r2SCAN gives MgZr2N3 (I41/amd) a polarization-dependent reflectance difference (555 nm) of 8 points.

r2SCAN+U predicts that CaNi2(VO)2(PO4)4 (Pmc21) has a V/N of 12.4 Å³/atom.

r2SCAN+rVV10 with the gap of HSE06, with independent particles predicts that stibioclaudetite (SbAsO3) has a film k at 193 nm of 1.17 and a Re(ñ) of the film at 193 nm of 2.37.

r2SCAN gives VFe4CoSi2 (R3m) a largest atom-resolved magnetic moment of 2.89 Bohr magnetons, a saturation magnetic polarisation J_s of 0.00 T, an absolute value of the spin polarization at E_F of 0.00 % and an E(lowest non-FM order) − E(FM) of -19 meV per magnetic atom.

r2SCAN+rVV10 gives the (110) surface of BaTaO3 (Pm-3m) a work function of 3.27 eV.

r2SCAN predicts that DyNiSn4 (Cmmm) has a net transport spin polarization along the majority-spin direction of 0.00 %, a minimum plasma frequency over all directions of 3.00 eV, a maximum plasma frequency over all directions of 4.84 eV, a resistivity–mean free path product of 21.9 10⁻¹⁶ Ω m², a minimum ρλ over the transport axes of 16.3 10⁻¹⁶ Ω m² and a resistivity scaling figure of merit ρ_0 × λ (worst axis) of 34.2 10⁻¹⁶ Ω m².

r2SCAN, at 300 K with vibrations predicts that TbNbO4 (P2/c) has a r2SCAN volume at 300 K including vibrational effects of 12.43 Å³/atom. When TbNbO4 (C2/c) is measured, the volume is 12.99 Å³/atom (296 K, diffraction).

r2SCAN predicts that BeB2Se4 (I-4) has an ε_∞ (r2SCAN) of 7.09.

PBEsol predicts that InSn4 (P6/mmm) has a shear modulus μ of 19 GPa and a tensile modulus of 50 GPa.

r2SCAN predicts that LiSc5Zr3N9 (Imm2) has a magnetization M of 0.00 μB/atom.

r2SCAN gives Cu2CdSiS4 (Pmn21) a K_0 of 80 GPa.

r2SCAN gives Ta4Os2C (Fd-3m) an α_V/3 at 300 K (r2SCAN, full QHA) of 5.9 10⁻⁶/K, a fraction of the positive contribution to thermal expansion canceled by modes with negative Grüneisen parameters at 300 K (r2SCAN) of 0.00 % and a thermal mismatch stress per kelvin on silicon (r2SCAN thermal expansion) of 1.45 MPa/K.

PBEsol gives the (112) surface plane of Zr2BeSi2As2 (P-4m2) a surface energy γ of 1.57 J/m².

r2SCAN+U gives CuCo2O4 (I41/amd) a K_0 of 210 GPa.

HSE06 predicts that GeAs2Te4 (R-3m) has a calculated band-gap energy of 0.45 eV.

an optimally tuned hybrid with spin-orbit coupling predicts that In2TiSe5 (P-1) has a calculated band-gap energy of 0.96 eV.